First-principles data

When NaSb (P21/c) is measured, the formation enthalpy is -64 kJ/mol (298 K, thermochemical tables). With PBEsol, we obtain for NaSb in P63/mmc a heat of formation of 0.38 eV per atom. With rev-vdW-DF2, we obtain for PdPtSe4 in P21/c a heat of formation of -0.24 eV per atom. With LDA, we obtain for zinc-blende AlP in F-43m (at the lattice parameters of GaP) a mean NN distance of 2.337 Å and a ⟨d_NN⟩ (Al site, 4-fold coordination) of 2.337 Å. With PET-OMat-S (machine-learned potential), we obtain for CrBaSb2 in I4/mmm (remark: not the ground state) an elastic modulus C44 of 22.48 GPa, a Poisson's ratio from the Hill-averaged bulk and shear moduli of 0.272, a speed of sound (longitudinal, polycrystalline) of 3.214 km/s, a polycrystalline shear wave velocity of 1.798 km/s and a Debye temperature Θ_D from the average sound velocity of 189.4 K. Calculations on CuPt-ordered InGaAs2 in R3m (+4.5% biaxial strain in the (0001) plane, other dimensions held) with PBEsol yield a lowest Γ-point phonon frequency excluding acoustic modes (imaginary reported as negative) of 50.66 1/cm. With PBE, we obtain for ordered Na0.25K0.75H in Pmmm (remark: without LO-TO splitting) a top zone-centre optical mode of 801 1/cm. Calculations on NaLiS2 in P63/mmc with LDA yield an elastic modulus C44 of -0.56 GPa. With PBE, we obtain for PbNi3SnS2 in R-3m (+2.4% biaxial strain in the (0001) plane) a DOS within ~0.2 eV of E_F of 0.511 states/eV per atom, a strain-induced change in total energy of 5.143 meV per atom and an average in-plane normal stress (+ tensile, − compressive) of 2.077 GPa.